Computed values

α-tin(II) oxide (P4/nmm), -2.25% biaxial strain in the (001) plane; PBE+D3(BJ); volume per atom 17 Å^3/atom [observed: unstrained SnO (P4/nmm): volume 17.46 Å³/atom (diffraction)]
Cd₂AsI (P3m1); PBE+D3(BJ); volume per atom 33 Å^3/atom